DFT results

Task: estimate the GGA-PBEsol result for SnGe3C4 (space group P3m1).
Answer: volume 12.9 Å³/atom

Task: estimate the PET-OMAD-S (machine-learned potential) result for Co4GeSi3 (space group R3).
Answer: volume 10.9 Å³/atom

Q: What does GGA-PBE give for C<sub>2</sub>GeSi<sub>3</sub> (space group #156)?
A: The volume is 13.2 Å³/atom.

Task: estimate the PET-OMAD-S (machine-learned potential) result for Pb<sub>2</sub>Pt<sub>3</sub>STe (space group #160) (remark: doubtful: it relaxed to a cell whose proportions differ from the given one's by over 8%).
Answer: volume 21.9 Å³/atom

Task: estimate the rev-vdW-DF2 result for InGaN2 (space group Pmmn).
Answer: volume 13.2 Å³/atom

Task: estimate the GGA-PBEsol result for GaN<sub>6</sub>Sc<sub>5</sub> (space group #187) (+3% uniaxial strain parallel to [0001]).
Answer: volume 13.0 Å³/atom

Q: What does PBEsol+D4 give for As<sub>3</sub>Ga<sub>2</sub>In (space group #156) (+1.6% isotropic strain within the (10-10) plane)?
A: The volume is 24.5 Å³/atom.

Q: What does SevenNet-0 (machine-learned potential) give for A15 PtV<sub>3</sub> (-1.5% isotropic strain within the (110) plane)?
A: The volume is 14.0 Å³/atom.
When unstrained PtV3 (Pm-3n) is measured, the volume is 13.95 Å³/atom (diffraction).

Task: estimate the GGA-PBEsol result for AlLiS<sub>2</sub> (space group #156) (remark: doubtful).
Answer: volume 19.5 Å³/atom

Q: What does SevenNet-0 (machine-learned potential) give for zinc-blende CdTe (-2% isotropic strain within the (001) plane)?
A: The volume is 36.0 Å³/atom.
When unstrained CdTe (F-43m) is measured, the volume is 34.01 Å³/atom (diffraction).

Q: What does vdW-DF-cx give for MoSe<sub>3</sub>TeW (space group #156)?
A: The volume is 21.5 Å³/atom.

Task: estimate the GGA-PBE result for Fe<sub>3</sub>In<sub>2</sub>Lu<sub>12</sub> (space group #139).
Answer: volume 24.6 Å³/atom